Simulation summary

Crystal  Space group  observed  Method  Average volume per atom [Å³/atom]
VO(PO<sub>4</sub>) (vanadyl phosphate)  P4/n  VO(PO4) (Pnma): volume = 11.87 Å³/atom (diffraction)  r2SCAN+rVV10  11.3
CuTe<sub>3</sub>ThTl  Cmcm  -  r2SCAN+rVV10  31.8
K<sub>4</sub>Pt<sub>3</sub>  R-3m  -  r2SCAN+rVV10  31.4
Zn(OH)F (zinc hydroxyfluoride)  Cc  Zn(OH)F (Pnma): volume = 9.38 Å³/atom (diffraction)  r2SCAN  12.9
SnClF (tin(II) chloride fluoride)  Pnma  volume = 22.59 Å³/atom (diffraction)  r2SCAN  23.4
ordered K<sub>0.5</sub>Na<sub>2.5</sub>TeF  P4/mmm  -  r2SCAN  22.0
ordered AgGaTe<sub>0.5</sub>Se<sub>1.5</sub>  C2  -  HSE06+D3  25.2
BBeNb<sub>2</sub>P  Pmm2  -  r2SCAN  12.5